| Formula | Space group | Case | Theory | Remark | Result | experiment |
|---|---|---|---|---|---|---|
| Be4MnZn | F-43m | - | PET-OMat-S (machine-learned potential) | - | isotropic shear modulus μ (Hill approximation) 86.97 GPa; E_VRH 214.3 GPa; elastic constant C11 226.3 GPa; elastic constant C12 86.75 GPa; elastic constant C44 100.8 GPa | - |
| cubic CdO | Fm-3m | - | PBE+D3 | - | isotropic shear modulus μ (Hill approximation) 44.10 GPa; E_VRH 118.4 GPa; elastic constant C11 184.3 GPa; elastic constant C12 95.35 GPa; elastic constant C44 43.84 GPa; Poisson's ratio (Hill) 0.342 | - |
| monoclinic MnCoOS | Cm | - | MACE-MPA-0 (machine-learned potential) | doubtful: it relaxed to a cell whose proportions differ from the given one's by over 8% | isotropic shear modulus μ (Hill approximation) 13.75 GPa; E_VRH 39.21 GPa; highest phonon frequency at q = 0 for the cell used in the calculation 433.4 cm-1; Poisson's ratio (Hill) 0.426; longitudinal sound velocity v_l (polycrystalline) 4.931 km/s; polycrystalline transverse sound velocity 1.770 km/s | - |
| Zr2MoN3 | P-3m1 | - | PET-OMat-S (machine-learned potential) | - | isotropic shear modulus μ (Hill approximation) 87.34 GPa; E_VRH 234.8 GPa; elastic constant C11 337.1 GPa; elastic constant C12 200.5 GPa; elastic constant C13 198.3 GPa; elastic constant C33 390.8 GPa | - |
| Pb2AlTaO6 | Fm-3m | - | MACE-MPA-0 (machine-learned potential) | - | isotropic shear modulus μ (Hill approximation) 80.40 GPa; E_VRH 207.7 GPa; elastic constant C11 243.5 GPa; elastic constant C12 127.7 GPa; elastic constant C44 100.2 GPa; Poisson's ratio (Hill) 0.292 | - |
| cubic TiS2 | Fd-3m | - | PET-MAD-S 1.6 (machine-learned potential) | - | isotropic shear modulus μ (Hill approximation) 33.21 GPa; E_VRH 82.16 GPa; elastic constant C11 85.20 GPa; elastic constant C12 35.46 GPa; elastic constant C44 40.31 GPa; Poisson's ratio (Hill) 0.237 | - |
| monoclinic Hf2Ta3O10 | C2/m | - | MACE-MPA-0 (machine-learned potential) | - | isotropic shear modulus μ (Hill approximation) 81.68 GPa; E_VRH 223.9 GPa; Poisson's ratio (Hill) 0.371; longitudinal sound velocity v_l (polycrystalline) 5.996 km/s; polycrystalline transverse sound velocity 2.718 km/s; Debye temperature from elastic constants 415.2 K | - |
| B2 YZn | - | - | SevenNet-0 (machine-learned potential) | - | isotropic shear modulus μ (Hill approximation) 20.29 GPa; E_VRH 54.77 GPa; elastic constant C11 88.19 GPa; elastic constant C12 46.88 GPa; elastic constant C44 20.06 GPa; Poisson's ratio (Hill) 0.349 | C11 = 94 GPa, C12 = 46.5 GPa (single crystal, single-crystal measurement), C44 = 47.3 GPa (single crystal, single-crystal measurement) |
| open-framework Si (Si24) | - | - | Stillinger-Weber (force field) | - | isotropic shear modulus μ (Hill approximation) 35.53 GPa; E_VRH 93.89 GPa; Poisson's ratio (Hill) 0.321; Vickers hardness (empirical model) 5.366 GPa; longitudinal sound velocity v_l (polycrystalline) 7.994 km/s; polycrystalline transverse sound velocity 4.103 km/s | Si (Fd-3m): shear modulus = 66.5 GPa, Poisson's ratio = 0.22 (298 K), Knoop hardness = 1100 kgf/mm² (298 K), longitudinal speed of sound = 9.05 km/s, transverse speed of sound = 5.35 km/s (298 K, isotropic average from elastic moduli); Si (diamond, Fd-3m): Young's modulus = 169 GPa (298 K, in the (111) plane) |
| tetragonal In2S2Te | I41md | - | SevenNet-0 (machine-learned potential) | - | isotropic shear modulus μ (Hill approximation) 8.56 GPa; E_VRH 21.30 GPa; elastic constant C11 28.87 GPa; elastic constant C12 3.97 GPa; elastic constant C13 8.01 GPa; elastic constant C33 27.43 GPa | - |
| WTa3Si4 | Pmm2 | - | PET-MAD-S 1.6 (machine-learned potential) | doubtful: it relaxed to a cell whose proportions differ from the given one's by over 8% | isotropic shear modulus μ (Hill approximation) 65.49 GPa; E_VRH 175.7 GPa | - |
| orthorhombic Pb2SnSSe2 | Immm | - | PET-OMat-S (machine-learned potential) | - | isotropic shear modulus μ (Hill approximation) 23.40 GPa; E_VRH 60.40 GPa; Poisson's ratio (Hill) 0.290; longitudinal sound velocity v_l (polycrystalline) 3.353 km/s; polycrystalline transverse sound velocity 1.822 km/s; Debye temperature from elastic constants 198.4 K | - |
| tetragonal Cd2SSe | P4/mmm | - | DFT-PBEsol | - | isotropic shear modulus μ (Hill approximation) 36.07 GPa; E_VRH 93.89 GPa; elastic constant C11 123.5 GPa; elastic constant C12 68.22 GPa; elastic constant C13 44.45 GPa; elastic constant C33 147.9 GPa | - |
| tetragonal NaInW2O8 | I-4 | - | PET-MAD-S 1.6 (machine-learned potential) | - | isotropic shear modulus μ (Hill approximation) 21.89 GPa; E_VRH 61.14 GPa; elastic constant C11 165.8 GPa; elastic constant C12 81.52 GPa; elastic constant C13 65.84 GPa; elastic constant C33 134.6 GPa | - |
| Sn3Ge2Pb | Imm2 | - | PET-OMat-S (machine-learned potential) | - | isotropic shear modulus μ (Hill approximation) 19.46 GPa; E_VRH 49.76 GPa | - |
| trigonal ScCu2AlO4 | P-3m1 | - | DFT-r2SCAN | - | isotropic shear modulus μ (Hill approximation) 60.39 GPa; E_VRH 161.3 GPa; elastic constant C11 239.9 GPa; elastic constant C12 83.51 GPa; elastic constant C13 105.2 GPa | - |
| tetragonal YMnGa | P4/nmm | - | PET-OMat-S (machine-learned potential) | - | isotropic shear modulus μ (Hill approximation) 30.27 GPa; E_VRH 78.33 GPa; elastic constant C11 99.23 GPa; elastic constant C12 37.15 GPa; elastic constant C13 54.55 GPa; elastic constant C33 79.54 GPa | - |
| hexagonal ScAlSe3 | P63/mmc | - | SevenNet-l3i5 (machine-learned potential) | - | isotropic shear modulus μ (Hill approximation) 20.09 GPa; E_VRH 54.48 GPa; elastic constant C11 87.48 GPa; elastic constant C12 66.41 GPa; elastic constant C13 45.14 GPa; elastic constant C33 82.82 GPa | - |
| TaW | Cmmm | on the lattice of HfW | PET-OMat-S (machine-learned potential) | - | isotropic shear modulus μ (Hill approximation) 54.76 GPa; E_VRH 149.6 GPa; Poisson's ratio (Hill) 0.366; longitudinal sound velocity v_l (polycrystalline) 3.964 km/s; polycrystalline transverse sound velocity 1.825 km/s; Debye temperature from elastic constants 231.8 K | - |
| tetragonal Co6Cd2CN | P4/mmm | - | SevenNet-0 (machine-learned potential) | - | isotropic shear modulus μ (Hill approximation) 66.54 GPa; E_VRH 176.5 GPa; elastic constant C11 299.8 GPa; elastic constant C12 115.3 GPa; elastic constant C13 110.0 GPa; elastic constant C33 260.6 GPa | - |
| monoclinic Sc2GeSiO7 | Cm | - | rigid-ion Morse (force field) | - | isotropic shear modulus μ (Hill approximation) 70.52 GPa; E_VRH 184.7 GPa; Poisson's ratio (Hill) 0.310; longitudinal sound velocity v_l (polycrystalline) 8.240 km/s; polycrystalline transverse sound velocity 4.327 km/s; Debye temperature from elastic constants 627.1 K | - |
| orthorhombic LiZr2NiIn | Cmmm | - | MACE-MPA-0 (machine-learned potential) | - | isotropic shear modulus μ (Hill approximation) 29.82 GPa; E_VRH 75.77 GPa; Poisson's ratio (Hill) 0.271; longitudinal sound velocity v_l (polycrystalline) 3.831 km/s; polycrystalline transverse sound velocity 2.149 km/s; Debye temperature from elastic constants 268.4 K | - |
| cubic HfO2 | - | - | DFT-r2SCAN | - | isotropic shear modulus μ (Hill approximation) 126.2 GPa; E_VRH 328.8 GPa; elastic constant C12 107.8 GPa; elastic constant C44 75.47 GPa; Poisson's ratio (Hill) 0.303 | HfO2 (P21/c): shear modulus = 109.2 GPa (powder, sonic resonance at room temperature), Young's modulus = 283.6 GPa (powder, sonic resonance at room temperature); HfO2 (phase not stated): Poisson's ratio = 0.25 (bulk value) |
| LaTiAl2O6 | P-3m1 | - | SevenNet-0 (machine-learned potential) | - | isotropic shear modulus μ (Hill approximation) 60.92 GPa; E_VRH 162.0 GPa; elastic constant C11 190.2 GPa; elastic constant C12 105.0 GPa; elastic constant C13 160.1 GPa; elastic constant C33 303.4 GPa | - |
| rhombohedral Sn2Si3CGe4 | R3m | - | GFN1-xTB (tight binding) | - | isotropic shear modulus μ (Hill approximation) 24.87 GPa; E_VRH 67.77 GPa; elastic constant C11 128.0 GPa; elastic constant C12 65.98 GPa; elastic constant C13 55.21 GPa; elastic constant C33 131.6 GPa | - |
| rhombohedral Ta4Mo2RuCo | R-3m | - | MACE-MPA-0 (machine-learned potential) | - | isotropic shear modulus μ (Hill approximation) 114.5 GPa; E_VRH 301.6 GPa; elastic constant C11 427.0 GPa; elastic constant C12 195.7 GPa; elastic constant C13 202.6 GPa; elastic constant C33 412.2 GPa | - |
| monoclinic CdHg5Te6 | Pm | - | Stillinger-Weber (force field) | - | isotropic shear modulus μ (Hill approximation) 15.27 GPa; E_VRH 40.91 GPa; Poisson's ratio (Hill) 0.339; longitudinal sound velocity v_l (polycrystalline) 2.852 km/s; polycrystalline transverse sound velocity 1.407 km/s; Debye temperature from elastic constants 145.5 K | - |
| orthorhombic MgZnO2 | Pmn21 | - | DFT-PBE | - | isotropic shear modulus μ (Hill approximation) 43.60 GPa; E_VRH 116.9 GPa | - |
| monoclinic SnSi3O8 | C2 | - | SevenNet-0 (machine-learned potential) | - | isotropic shear modulus μ (Hill approximation) 24.57 GPa; E_VRH 43.49 GPa | - |
| rhombohedral AuScTe2 | R3m | - | PET-OMat-S (machine-learned potential) | - | isotropic shear modulus μ (Hill approximation) 3.96 GPa; E_VRH 10.80 GPa; elastic constant C11 39.74 GPa; elastic constant C12 28.99 GPa; elastic constant C13 3.76 GPa; elastic constant C33 9.48 GPa | - |
| GaSb | - | - | DFT-PBEsol | - | isotropic shear modulus μ (Hill approximation) 30.51 GPa; E_VRH 76.25 GPa; elastic constant C11 79.94 GPa; elastic constant C12 36.22 GPa; elastic constant C44 38.13 GPa; Poisson's ratio (Hill) 0.250 | shear modulus = 35.4 GPa (zincblende, isotropic polycrystal average), Young's modulus = 85 GPa (polycrystal, 298 K), C11 = 88.38 GPa (zinc blende, 300 K), C12 = 40.3 GPa (cubic), C44 = 43.2 GPa (cubic), Poisson's ratio = 0.31 (zincblende) |
| Ta6AuAg | Pm-3 | - | EAM (force field) | - | isotropic shear modulus μ (Hill approximation) 51.12 GPa; E_VRH 139.8 GPa; elastic constant C11 293.6 GPa; elastic constant C12 116.2 GPa; elastic constant C44 34.74 GPa | - |